First-principles data

Within r2SCAN meta-GGA, Sc3Au4Zn2 (space group I4/mmm, no. 139) is found to have a ΔHf of -0.70 eV per atom.

MgNiAs2O6 (space group P1, no. 1) was studied in r²SCAN+U, where its theoretical density equals 4.46 g/cc and its ΔE vs. competing phases equals 59 meV atom⁻¹.

The (10-11) surface of SrAlIO6 (space group P312, no. 149) was studied in r2SCAN meta-GGA (remark: may be polar), where its γ_surf equals 1.27 J/m2.

Within r²SCAN+DMFT at 600 K with a fixed double counting, paramagnetic, G-phase Nb6Co16Ge7 is found to have a paramagnetic DMFT band gap of 0.0 eV, a DMFT mass enhancement of 1.40, a coefficient of the T-linear electronic heat capacity per formula unit in DMFT of 107.0 mJ/(mol K²), a largest single-axis instantaneous local moment from dynamical mean-field theory of 1.69 μ_B and a max. long-lived local moment mz (DMFT, PM phase) of 0.24 μ_B.

The (100) surface of SrLaFeO4 (space group I4mm, no. 107) was studied in r²SCAN+U, where its γ_surf equals 1.13 J/m2.

As measured, Mg3SiO4F2 (Pnma) has a volume of 10.38 Å³/atom (296 K, diffraction). Within the RPA on the volume (on r²SCAN's orbitals), norbergite (Mg3SiO4F2) is found to have a RPA equilibrium volume of 10.54 Å³ per atom.

Within r2SCAN meta-GGA, Hf6NiAl2 (space group P-62m, no. 189) is found to have a shear modulus of elasticity of 75 GPa and a Young's modulus of 187 GPa.

ZnInAsSe (space group R3m) was studied in a photovoltaic cell's simulation (drift-diffusion, with HSE06's gap and AMSET on r²SCAN's bands), where its power conversion efficiency under lamp illumination equals 2.82 %, its PV cell fill factor in lamplight equals 45 %, its short-circuit current density Jsc normalized to lamp irradiance equals 414 mA/W and its open-circuit photovoltage under lamp light equals 0.15 V.

The (11-1) surface of Ag3F8 (space group P2_1/c, no. 14) was studied in r2SCAN meta-GGA, where its γ_surf equals 0.23 J/m2.

Within PBEsol+DMFT at 600 K with a fixed double counting, Ti4Ir3 (space group I4/mmm, no. 139) (double counting: fixed, bands: pbesol, kelvin: 600) is found to have a magnetic-ion contribution to the states at the poorer edge of the DMFT gap (0 if there is no gap or a wide band sets it) of 0.00 %.

Within HSE06+D3, LiInTe2 (lithium indium ditelluride) (space group I-42d, no. 122) is found to have a total magnetic moment per atom of 0.00 μ_B/atom.

Within a photovoltaic cell's simulation (drift-diffusion, with HSE06's gap and AMSET on r²SCAN's bands), Cu2SiTe3 (space group Cc, no. 9) is found to have a power conversion efficiency under 520 nm laser illumination of 11.3 %, a fill factor (FF) under a 520 nm laser of 69 %, a Jsc/Pin (520 nm laser) of 417 mA/W and an open-circuit voltage under 520 nm laser illumination of 0.39 V.